Calculated properties

With r²SCAN, we obtain for Ag1 Ge1 In1 Se4 in I-4, no. 82 (+1.5% uniaxial strain along [001], other dimensions held) a frequency of the lowest Γ-point optical mode (negative values denote imaginary frequencies) of 45.80 1/cm. With HSE06, we obtain for Ca2SeTe in R-3m a theoretical min. direct gap of 3.332 eV. With PBEsol, we obtain for I4 In1 K3 in I4/mmm, no. 139 (+3% uniaxial strain along [100]) an elastic strain energy of 3.356 meV per atom and a σ<sub>uniaxial</sub> (tensile > 0) of 0.794 GPa. With PET-OMAD-S (machine-learned potential), we obtain for Be1 P1 Rb1 in P-6m2, no. 187 (remark: without LO-TO splitting) a top zone-centre optical mode of 593 1/cm. With r²SCAN, we obtain for Ga1 Li2 O4 Sc1 in P2/m, no. 10 (remark: doubtful) a harmonic average of the effective mass of holes over crystal directions of 1.521 mₑ. Calculations on Pb2 S1 Se2 Sn2 Te1 in Pmm2, no. 25 with PBEsol (remark: without LO-TO splitting) yield a top zone-centre optical mode of 182 1/cm. Calculations on CuAu-I ordered InGaAs2 in P-4m2 with r²SCAN (remark: doubtful: the differences between the cells may be largely numerical noise or rounding) yield a frequency of the lowest Γ-point optical mode (negative values denote imaginary frequencies) of 70.81 1/cm. Calculations on Al1 B1 N2 in P-4m2, no. 115 with PBEsol on HSE06 bands+SOC yield a μ<sub>n</sub> (directional avg., T = 300 K) of 669.4 cm²/(V s), a mobility of electrons within the basal plane at T = 300 K of 788.9 cm²/(V s), a c-axis electron mobility at 300 K of 430.5 cm²/(V s), a one-third of the trace of the hole mobility tensor at 300 K of 93.03 cm²/(V s) and a hole mobility in the ab plane at 300 K of 106.2 cm²/(V s). With PET-OMAD-S (machine-learned potential), we obtain for Ag1 Ga2 Mo1 in P4/mmm, no. 123 a heat of formation of -0.02 eV per atom. With PBEsol, we obtain for Ge1 Ni1 Pt1 Si1 in Pmn2<sub>1</sub>, no. 31 a frequency of the lowest Γ-point optical mode (negative values denote imaginary frequencies) of 74.43 1/cm, an EPC constant λ of 0.297 and an electronic mean free path at T = 300 K of 8.839 nm. Calculations on Cd1 Cs1 F4 Tl1 in I4mm, no. 107 (on the lattice of CsMgTlF4) with GW (G₀W₀@PBEsol) yield a theoretical band gap of 5.48 eV. Calculations on MgHgZnS3 in Imm2 with PBEsol+D3 yield a harmonic average of the effective mass of holes over crystal directions of 0.362 mₑ. With LDA, we obtain for RhCuAl2 in P4/mmm (remark: doubtful: it includes the strain energy of another functional's geometry) a heat of formation of -0.65 eV per atom. Calculations on CuAu-ordered InGaP2 in P-4m2 with DD-RSH-CAM yield a theoretical min. direct gap of 1.691 eV. Experimentally, InGaP2 (alloy, F-43m) has a band gap of 1.9 eV (295 K). Calculations on Cd1 Hg3 Se3 Te1 in Cm, no. 8 with PBEsol yield a Debye temperature (elastic) of 145.8 K. Calculations on chalcopyrite copper gallium telluride (+3% uniaxial strain along [100], other dimensions held) with optB88-vdW+U yield a theoretical band gap of 0.43 eV. In experiments on CuGaTe2 (I-42d), the band gap is 1.24 eV (300 K, p-type). With rVV10, we obtain for As1 F2 S2 Sb1 in Pmn2<sub>1</sub>, no. 31 a m<sub>e</sub>* of 0.46 mₑ. With HSE06, we obtain for Cd1 Cu2 Ge1 Se3 Te1 in Cm, no. 8 (+0.5% uniaxial strain along [010]) a theoretical min. direct gap of 0.814 eV, an elastic strain energy of 0.129 meV per atom and a σ<sub>uniaxial</sub> (tensile > 0) of 0.341 GPa. Calculations on Nb2VIr in Ama2 with HSE06 yield a heat of formation of -0.53 eV per atom. With HSE06, we obtain for Cd2 Cl2 F4 Li1 Tl1 in I4mm, no. 107 (at 1 GPa) (remark: without LO-TO splitting) a top zone-centre optical mode of 453 1/cm. With LDA, we obtain for Ba2CuZnSn2 in P-6m2 a D(E) averaged from about 0.2 eV below to about 0.2 eV above E<sub>F</sub> of 0.545 states/eV per atom. With r2SCAN+SOC, we obtain for Au4 Ca1 La1 in Imm2, no. 44 a heat of formation of -0.83 eV per atom. With LDA, we obtain for ordered GaAs<sub>0.5</sub>Sb<sub>0.5</sub> in P3m1, no. 156 (on the lattice of Al2AsSb) a theoretical band gap of 0.00 eV. Experimentally, unstrained GaAs0.5Sb0.5 (alloy, F-43m) has a band gap of 0.81 eV. With HSE06, we obtain for Al3 Cu2 Pt1 in Cmmm, no. 65 a frequency of the lowest Γ-point optical mode (negative values denote imaginary frequencies) of 81.29 1/cm.